Computed values

| compound | space group | case | functional | remark | result | observed |
|---|---|---|---|---|---|---|
| VSnSe₄ (vanadium tin selenide) | - | atomically thin sheet, +1.5% equibiaxial in-plane strain | GGA-PBE | - | density of states within about 0.2 eV of the Fermi energy 0.502 states/eV per atom; near-EF spin polarization 61.44 %; maximum local spin moment 0.961 μ_B; strain energy Es 3.622 meV per atom; average in-plane stress σ2D (+ tensile, − compressive) 1.041 N/m | - |
| wurtzite CdTe | P6₃mc | (0001) biaxial strain, ε∥ = +1.6%, ε⊥ = 0 | GGA-PBEsol | - | ⟨dNN⟩ 2.829 Å; shortest bond length from Cd to its first coordination sphere 2.829 Å; d_max from Cd to its first coordination shell 2.833 Å | - |
| ordered PbHf₀.₅Ti₀.₅O₃ | P4mm | under biaxial strain of -1.5% in the (100) plane | AM05 | - | calculated energy gap 2.29 eV | - |
| Hf₂ZrSe₄Te₂ | P3m1 | - | optB88-vdW | doubtful: it includes the strain energy of another functional's geometry | ΔEf -1.22 eV atom⁻¹ | - |
| Ru₃Sb (ruthenium antimonide) | Pm-3m | with the lattice vectors of Ni₃Sb | GGA-PBE | doubtful | Fermi velocity averaged over the Fermi surface 2.989 10⁵ m/s | - |
| Mg4SSe3 | R3m | - | GGA-PBEsol | - | a-axis length 4.144 Å; lattice parameter c 40.67 Å; density 3.016 g/cc; ⟨dNN⟩ 2.520 Å | - |
| Cd₃STe₂ | I-4m2 | - | MACE-MPA-0 (machine-learned potential) | - | average volume per atom 32.9 A^3/atom | - |
| alpha-quartz BeF₂ | - | under biaxial strain of +0.75% in the (0001) plane | MACE-MPA-0+D3(BJ) (machine-learned potential) | - | lowest zone-centre optic mode frequency (negative when imaginary) 89.16 cm^-1 | - |
| SnCuO₂ (tin copper oxide) | P4mm | - | PBE+D3(BJ) | - | ΔEf -0.79 eV atom⁻¹ | - |
| NaYAsBr | R3m | under biaxial strain of +1% in the (0001) plane | DFT-LDA | - | calculated energy gap 1.97 eV | - |
| BaSnO₃ (barium tin oxide) | P4/mmm | with the lattice vectors of SrSnO₃ | HSE06@PBE | - | calculated energy gap 2.85 eV | unstrained BaSnO3 (cubic perovskite, Pm-3m): band gap 3.17 eV (single crystal, 5 K, optical absorption) |
| Tl₄V₂O₇ (thallium vanadium oxide) | P-3m1 | uniaxially strained by -1% along [1-100] | GGA-PBE | - | direction-averaged hole mass mh (harmonic mean) 0.706 m_e; strain energy Es 0.099 meV per atom; uniaxial stress (tension positive) -0.173 GPa | - |